Computed values

| compound | symmetry | system | theory | remark | result | experimental value |
|---|---|---|---|---|---|---|
| NaBa2O6At | Fm-3m | - | TASK | - | electron effective mass 0.66 m_e | - |
| MnPt2Al4 | R-3m | - | DFT (LDA) | - | density of states within about 0.2 eV of the Fermi level 0.682 states/eV per atom; spin polarisation near the Fermi level -72.33 %; largest spin moment on one atom 1.729 μB | - |
| C4H5N3Se5 | P-1 | - | rVV10 | doubtful: the cell isn't fully relaxed; without LO-TO splitting | highest zone-center phonon 3337 cm-1 | - |
| IrMo6Rh | Pm-3 | - | AM05 | - | density of states within about 0.2 eV of the Fermi level 1.212 states/eV per atom | - |
| LiRhS2 | R-3m | - | DSH | - | calculated band gap 2.23 eV | - |
| Co2GaGe | Fm-3m | ε_[111] = +0.75%, uniaxial | DFT-PBEsol | - | calculated band gap 0.00 eV | - |
| Hf3Te | I-4 | - | WC | - | density of states within about 0.4 eV of the Fermi level 0.674 states/eV per atom | - |
| Ba2OS3Ti | Immm | - | hybrid DFT (HSE06) | - | calculated smallest direct gap 1.756 eV | - |
| As2Na2OSc2 | I4/mmm | ε_[001] = +3.6%, uniaxial | optB88-vdW | - | density of states within about 0.2 eV of the Fermi level 0.098 states/eV per atom | - |
| B4CoCuFe2 | Imm2 | ε_[100] = -0.8%, uniaxial | DFT-PBEsol | - | lattice constant a 2.875 Å; lattice constant b 2.985 Å; lattice constant c 14.61 Å; density 7.348 g/cm³; mean distance to the nearest neighbour 1.939 Å; shortest distance from Fe to its first shell of neighbours 2.000 Å | - |
| O2S | Aea2 | 3 GPa | PET-MAD-S 1.6+D3(BJ) (machine-learned potential) | - | volume 14.9 Å³/atom | O2S (Aea2) at ambient pressure: volume 18.45 Å³/atom (143 K, diffraction) |
| ordered Ta0.5Nb0.5Pd3 | P-6m2 | - | DFT (r2SCAN) | - | volume 15.3 Å³/atom | - |
| Pt10SnPb | Pmmm | - | DFT (LDA) | - | calculated band gap 0.00 eV | - |
| PtSeTl | C2/m | - | DFT-PBEsol | - | formation energy -0.29 eV/atom | - |
| CS2 | P4_2/mnm | +2.25% (001) biaxial strain | DFT (LDA) | doubtful | hole mass (harmonic mean over directions) 1.193 m_e | - |
| CoNiV2As4 | P-3m1 | on the lattice of CoNiV2P4 | DFT (r2SCAN) | - | calculated band gap 0.00 eV | - |
| monoclinic Ba2BiO6Ta | - | +1.5% (010) biaxial strain | DFT-PBEsol | - | volume 15.8 Å³/atom | - |
| MoNTa | P4/nmm | 3 GPa | DFT-PBEsol | - | density of states within about 0.2 eV of the Fermi level 0.263 states/eV per atom | - |
| Tl2GeClBr3 | Immm | - | WC | - | volume 32.5 Å³/atom | - |
| Hf2IrPdSi2 | Pmc2_1 | - | DFT (r2SCAN) | - | volume 15.8 Å³/atom | - |
| InNi6Sn2 | C2/m | - | DFT-PBEsol | - | density of states within about 0.2 eV of the Fermi level 0.714 states/eV per atom | - |
| Ag2HgSe4Si | I-42m | - | hybrid DFT (HSE06) | - | calculated band gap 0.90 eV | - |
| AsAu3Ba2Pb4 | P-4m2 | - | hybrid DFT (HSE06) | - | calculated band gap 0.00 eV | - |
| Be3Pb3S2Se4 | Cm | ε_[010] = +1.5%, uniaxial | hybrid DFT (HSE06) | - | calculated band gap 1.65 eV | - |